Calculated properties

Na<sub>2</sub>CoMnO<sub>4</sub> in #10 by r²SCAN → net spin moment 0.0 Bohr magnetons per atom
SrMoO3 in P21/m by r2SCAN+U → atomic volume 13 Å^3/atom
MgAl2S4 in Pc, start: HSE06 by GW (G0W0@HSE06) → computed electronic band gap 5.9 eV [lab value: MgAl2S4 (Pnma): band gap 4.33 eV (single crystal, 13 K, optical absorption)]
Na<sub>3</sub>Ni<sub>4</sub>O<sub>8</sub> in #10 by r2SCAN+U → atomic volume 10 Å^3/atom
Ag2Se in P-4m2 by GGA-PBE → computed electronic band gap 2.1 eV [lab value: Ag2Se (orthorhombic, P212121): band gap 0.15 eV]
nitrosyl iodide in #12 by r2SCAN+rVV10 → computed electronic band gap 1.1 eV
Mg<sub>3</sub>Ta<sub>6</sub>O<sub>11</sub> in #164, ISPIN = 1 by r²SCAN → ρ<sub>calc</sub> 9.85 g/cm3, crystal binding energy relative to isolated atoms 6.83 eV per atom
Ta<sub>3</sub>SBr<sub>7</sub> in #8 by r2SCAN+D3 → E<sub>form</sub> -1.1 eV per atom
HoCoIn<sub>5</sub> in #123 by GGA-PBE → ρ<sub>calc</sub> 8.41 g/cm3, E<sub>compound</sub> − E<sub>competing</sub> phases 0 meV atom⁻¹, Fermi-level density of states 0.38 per eV per atom
IrTeCl in #160 by r2SCAN+D4 → E<sub>form</sub> -0.5 eV per atom
zinc-blende cobaltous oxide in #216 by GGA-PBE → E<sub>form</sub> -0.7 eV per atom [lab value: CoO (Fm-3m): formation enthalpy -56.9 kcal/mol (298 K)]
rhombohedral cesium tribromogermanate by r2SCAN+rVV10 → computed electronic band gap 1.2 eV